Simulation summary

In experiments on GeS2 (I-42d), the volume is 22.88 Å³/atom (diffraction). At the r²SCAN+D3(BJ) level, GeS2 in Pa-3 shows an average volume per atom of 17.5 Å³/atom.

At the PBEsol level, triclinic AlInLi2SeS3 in P1 (-0.8% biaxial strain in the (001) plane) (remark: without LO-TO splitting) shows a top zone-centre optical mode of 426 cm-1.

At the HSE06+BSE level, cubic Hf3SiO8 in P-43m (on the lattice of Hf3GeO8) shows a binding energy of the lowest Q = 0 exciton of 0.717 eV, an optical gap (lowest bright exciton) of 5.268 eV and an index of refraction n at a wavelength of 589 nm accounting for electron-hole attraction of 2.195.

At the PET-MAD-S 1.6 (machine-learned potential) level, rhombohedral Zn3CdSe3Te in R3m shows a min. optical phonon freq. at Γ (imag. as negative) of 55.83 cm-1.

At the PET-OMat-S (machine-learned potential) level, monoclinic MgAsSe2Br in C2/m shows a G_VRH of 12.98 GPa, an E_VRH of 31.77 GPa, a Poisson's ratio (Hill) of 0.224, a polycrystalline longitudinal elastic wave velocity vl of 2.934 km s⁻¹, an aggregate shear-wave velocity VS of 1.749 km s⁻¹ and a Debye temperature (elastic) of 193.6 K.

At the PET-OMat-S (machine-learned potential) level, rhombohedral Al3Pt4La in R-3m (+0.75% biaxial strain in the (11-20) plane) shows a min. optical phonon freq. at Γ (imag. as negative) of 60.48 cm-1.

According to r²SCAN+rVV10, rhombohedral KGeP in R3m has an average volume per atom of 24.8 Å³/atom.

At the mBEEF level, LuScSe2 in R3m shows an average volume per atom of 21.4 Å³/atom.

At the HSE06+D3 level, LaPtI in P-3m1 (remark: without LO-TO splitting) shows a top zone-centre optical mode of 169 cm-1.

In experiments on MgO2 (Pa-3), the optical gap is 4.41 eV (nanostructure, UV-Vis absorption). At the PBEsol+D3(BJ) level, MgO2 in Pa-3 (-0.5% biaxial strain in the (001) plane) shows a calculated lowest direct bandgap of 4.165 eV.

At the DD-RSH-CAM level, half-Heusler NiZrGe in F-43m (+1.5% biaxial strain in the (001) plane) shows a calculated energy gap of 0.37 eV.

According to r²SCAN+rVV10, monoclinic WF3 in C2/m (+2.4% biaxial strain in the (001) plane) (remark: without LO-TO splitting) has a top zone-centre optical mode of 590 cm-1.